Computed values

Calculations on MnP-type WP (space group Pnma) (+1.5% biaxial strain in the (001) plane) with DFT-HSE06 (remark: without LO-TO splitting) yield a highest optical phonon frequency at Γ of 432 1/cm. Calculations on LaCuIn (space group P6_3/mmc, no. 194) with DFT-HSE06 (remark: without LO-TO splitting) yield a highest optical phonon frequency at Γ of 160 1/cm. With DFT-PBEsol, we obtain for ε-FeSi (space group P2_13, no. 198) (remark: without LO-TO splitting) a highest optical phonon frequency at Γ of 477 1/cm. As measured, it has a highest zone-centre phonon of 436 cm⁻¹ (cubic B20, Raman scattering). Calculations on Li2GeS3 (space group Cc, no. 9) with DFT-r2SCAN (remark: without LO-TO splitting) yield a highest optical phonon frequency at Γ of 433 1/cm. With SevenNet-0 (machine-learned potential), we obtain for PtCu3 (space group Pm-3m, no. 221) (remark: without LO-TO splitting) a highest optical phonon frequency at Γ of 215 1/cm. Calculations on WGe5C6 (space group C222, no. 21) (on the lattice of WSi5C6) with PET-OMat-S (machine-learned potential) (remark: without LO-TO splitting) yield a highest optical phonon frequency at Γ of 840 1/cm. With r2SCAN+D3(BJ), we obtain for WTeCl4 (space group P-1, no. 2) (remark: without LO-TO splitting) a highest optical phonon frequency at Γ of 380 1/cm. Calculations on TaGe2 (space group Fddd, no. 70) with DFT-HSE06 (remark: without LO-TO splitting) yield a highest optical phonon frequency at Γ of 282 1/cm. Calculations on Fe3In (space group Pm-3m, no. 221) with DFT-PBEsol (remark: without LO-TO splitting) yield a highest optical phonon frequency at Γ of 271 1/cm. Calculations on I8BrCl3 (space group P1, no. 1) (-2.25% biaxial strain in the (100) plane, other dimensions held) with HSE06+D3(BJ) (remark: without LO-TO splitting) yield a highest optical phonon frequency at Γ of 343 1/cm. Calculations on Zr3Hf2AlC2 (space group P3m1, no. 156) with DFT-PBEsol (remark: without LO-TO splitting) yield a highest optical phonon frequency at Γ of 587 1/cm. With DFT-PBEsol, we obtain for CdMgSSe (space group R3m, no. 160) (-0.75% biaxial strain in the (0001) plane) (remark: without LO-TO splitting) a highest optical phonon frequency at Γ of 360 1/cm. With PET-OMat-S (machine-learned potential), we obtain for Na2PbI4 (space group Cmmm, no. 65) (remark: without LO-TO splitting) a highest optical phonon frequency at Γ of 146 1/cm. Calculations on 2H-MoTe2 (space group P6_3/mmc, no. 194) (+1.2% shear strain between [11-20] and [0001]) with r2SCAN+rVV10 (remark: without LO-TO splitting) yield a highest optical phonon frequency at Γ of 293 1/cm. As measured, unstrained MoTe2 (P63/mmc) has a highest zone-centre phonon of 290 cm⁻¹ (micro-Raman). With SevenNet-l3i5 (machine-learned potential), we obtain for Li2CaOTe (space group P4/mmm) (remark: without LO-TO splitting) a highest optical phonon frequency at Γ of 351 1/cm. Calculations on K2AlF6 (space group P-3m1, no. 164) with DFT-PBEsol (remark: without LO-TO splitting) yield a highest optical phonon frequency at Γ of 558 1/cm. Calculations on ordered Ge2.5Si1.5C3 (space group Cm, no. 8) with DFT-PBEsol (remark: without LO-TO splitting) yield a highest optical phonon frequency at Γ of 929 1/cm. With PET-MAD-S 1.6 (machine-learned potential), we obtain for stannite Cu2ZnGeSe4 (remark: without LO-TO splitting) a highest optical phonon frequency at Γ of 248 1/cm. With DFT-HSE06, we obtain for Nb2PbC (space group P6_3/mmc, no. 194) (on the lattice of Nb2GaC) (remark: without LO-TO splitting) a highest optical phonon frequency at Γ of 745 1/cm. Calculations on 3R-TaS2 (+2% biaxial strain in the (0001) plane) with rev-vdW-DF2 (remark: without LO-TO splitting) yield a highest optical phonon frequency at Γ of 395 1/cm. As measured, unstrained TaS2 (2H, P63/mmc) has a highest zone-centre phonon of 400 cm⁻¹ (Raman spectroscopy). With PET-OMAD-S (machine-learned potential), we obtain for Pb3Zn2S5 (space group R-3m) (remark: without LO-TO splitting) a highest optical phonon frequency at Γ of 261 1/cm. With DFT-r2SCAN, we obtain for RbInSe (space group Cmcm) (+2% uniaxial strain along [010]) (remark: without LO-TO splitting) a highest optical phonon frequency at Γ of 181 1/cm. Calculations on SnPAsO6 (space group P312, no. 149) with SOGGA (remark: without LO-TO splitting) yield a highest optical phonon frequency at Γ of 770 1/cm. Calculations on SrMgTe2 (space group R-3m, no. 166) with PET-OMAD-S (machine-learned potential) (remark: without LO-TO splitting) yield a highest optical phonon frequency at Γ of 219 1/cm.